Calculated properties

DFT-PBEsol gives GaAl$_{6}$As$_{5}$Bi$_{2}$ [R3m] (remark: without LO-TO splitting) a highest Γ-point phonon frequency of 358 1/cm.
vdW-DF gives CaNb2O6 [C2/m] (+1% biaxial strain in the (001) plane, other dimensions held) a calculated minimum direct energy gap of 3.525 eV.
DFT (LDA) gives YInN$_{2}$ [I4$_{1}$/amd] a hole effective mass m$_{h}$* harmonically averaged over directions of 0.607 m0.
SCAN+rVV10 predicts that In$_{3}$Al$_{2}$SbTe$_{6}$ [C2/m] has an electronic density of states near the Fermi level (within about 0.4 eV) of 0.235 states/eV per atom.
DFT-PBEsol gives Nb$_{2}$CSi [P6$_{3}$/mmc] an electronic density of states near the Fermi level (within about 0.2 eV) of 0.359 states/eV per atom, a shear modulus (VRH average) of 116.8 GPa, an E$_{VRH}$ of 297.9 GPa, an elastic constant C$_{11}$ of 322.1 GPa, an elastic constant C$_{12}$ of 141.7 GPa and an elastic constant C$_{13}$ of 183.5 GPa.
DFT-r2SCAN gives HfVInN [P$\bar{3}$m1] an intrinsic resistivity at 300 K of 45.2 uOhm cm.
DFT-PBEsol gives CdMg3ZnS2Te3 [Cm] a longitudinal sound velocity v$_{l}$ (polycrystalline) of 4.012 km s⁻¹, an isotropic aggregate V$_{S}$ of 1.944 km s⁻¹ and an elastic Debye temperature θ$_{D}$ of 214.6 K.
vdW-DF-cx gives In$_{2}$GaAl$_{2}$P$_{5}$ [I$\bar{4}$m2] an electron band mass of 0.24 m0.
DFT-PBEsol predicts that ZrSi$_{2}$O$_{6}$ [P$\bar{3}$1m] has a formation enthalpy of -3.02 eV/atom.
WC gives InAlSTe [Pm] a calculated electronic band gap of 0.68 eV.
DFT-PBEsol predicts that rock salt CdO ((001)-plane biaxial strain: +1.6%, cell clamped out of plane) has a lowest q = 0 optical phonon frequency ν$_{opt}$ (minus sign if imaginary) of 216.7 1/cm.
HISS+SOC predicts that Ca$_{2}$AuMg [P4/mmm] (fixed Ca$_{2}$AuAg cell) has an electronic density of states near the Fermi level (within about 0.2 eV) of 0.594 states/eV per atom and a Fermi-surface average of v$_{F}$ of 5.390 10⁵ m/s.
DFT-PBEsol gives TiTaV$_{2}$Ge$_{2}$ [P4mm] an elastic constant C$_{33}$ of 366.6 GPa, an elastic constant C$_{44}$ of 69.25 GPa and a Hill-averaged Poisson ratio of 0.380.
DFT (LDA) predicts that MgSnGe$_{2}$O$_{6}$ [R3] (remark: doubtful) has a hole effective mass m$_{h}$* harmonically averaged over directions of 0.838 m0.
DFT (LDA) gives PdNiO$_{2}$ [R$\bar{3}$m] (+0.5% (0001) biaxial strain) an atomic volume of 10.2 Å3/atom.
SevenNet-l3i5 (machine-learned potential) predicts that ordered Ba$_{0.5}$Sr$_{0.5}$I$_{2}$ [R$\bar{3}$m] has a formation enthalpy of -1.87 eV/atom.
DFT-HSE06 gives Sr2Au3Ge [R-3m] a formation enthalpy of -0.52 eV/atom.
TPSS predicts that Pt$_{2}$CuAl [P4/mmm] has a formation enthalpy of -0.70 eV/atom.
r2SCAN+SOC gives Ti$_{3}$C$_{2}$Sn MAX phase [P6$_{3}$/mmc] an electronic density of states near the Fermi level (within about 0.4 eV) of 0.326 states/eV per atom.
DFT-r2SCAN gives ZnSnBi$_{2}$ [I$\bar{4}$2d] (under uniaxial strain of -1.5% in the [001] direction) a lowest q = 0 optical phonon frequency ν$_{opt}$ (minus sign if imaginary) of 29.63 1/cm.
DFT-HSE06 gives L21 MgNi$_{2}$Sb a formation enthalpy of -0.35 eV/atom.
DFT-HSE06 gives corundum-type In$_{2}$S$_{3}$ (-1% (11$\bar{2}$0) biaxial strain) an atomic volume of 21.9 Å3/atom. In the lab, unstrained In2S3 (R-3c) shows a volume of 21.83 Å³/atom (diffraction).
DFT-HSE06 predicts that CsAu [Fm$\bar{3}$m] has a unit-cell parameter a of 7.444 Å, a ρ of 5.313 g/cm^3 and a mean distance to the closest neighbouring atom of 3.722 Å. Experimentally, CsAu (CsCl type, Pm-3m) has a density of 7.065 g/cm³.
DFT-PBEsol gives Ba$_{2}$As [Fm$\bar{3}$m] an atomic volume of 38.4 Å3/atom. As measured, Ba2As (I4/mmm) has a volume of 38.07 Å³/atom (diffraction).
RS-DDH predicts that Al$_{3}$SbS$_{4}$Se$_{2}$ [Cm] has a calculated minimum direct energy gap of 3.496 eV.
PET-OMAD-S (machine-learned potential) gives Mg$_{3}$SSe$_{2}$ [Immm] a bulk modulus B of 65 GPa.
DFT-HSE06 predicts that CsRb$_{2}$KH$_{4}$ [P4/mmm] (-1.5% (001) biaxial strain) (remark: without LO-TO splitting) has a highest Γ-point phonon frequency of 662 1/cm.
SevenNet-0 (machine-learned potential) gives BiNbO$_{4}$ [I4$_{1}$/a] (remark: doubtful: the cell is unstable against strain in DFT) an elastic constant C$_{11}$ of 172.0 GPa, an elastic constant C$_{12}$ of 105.8 GPa, an elastic constant C$_{13}$ of 68.48 GPa, an elastic constant C$_{33}$ of 148.8 GPa and an elastic constant C$_{44}$ of 26.08 GPa.
MACE-MPA-0 (machine-learned potential) gives ScCu$_{2}$O$_{4}$ [I4$_{1}$/a] an elastic constant C$_{44}$ of 52.72 GPa, a Hill-averaged Poisson ratio of 0.336, a longitudinal sound velocity v$_{l}$ (polycrystalline) of 6.758 km s⁻¹, an isotropic aggregate V$_{S}$ of 3.361 km s⁻¹ and an elastic Debye temperature θ$_{D}$ of 518.1 K.
DFT-r2SCAN gives ZrCo$_{2}$As$_{2}$ [I4/mmm] an electronic density of states near the Fermi level (within about 0.2 eV) of 0.369 states/eV per atom, a DOS spin polarization near E$_{F}$ of -13.45 % and a maximum local spin moment of 0.776 μ_B.
DFT-PBEsol gives LaBiGa2O6 [Imm2] (remark: without LO-TO splitting) a highest Γ-point phonon frequency of 681 1/cm.
DFT-r2SCAN predicts that K3ZnF6 [P-1] (remark: without LO-TO splitting) has a highest Γ-point phonon frequency of 455 1/cm.